In experiments on BiSeI (Pnma), the volume is 32.34 Å³/atom (293 K, diffraction). LDA gives BiSeI (P21/m, monoclinic) a mean atomic volume of 33.2 Å³/atom. MS1 predicts that Ag4NiSc5 (P4/mmm, tetragonal) has a mean atomic volume of 19.1 Å³/atom.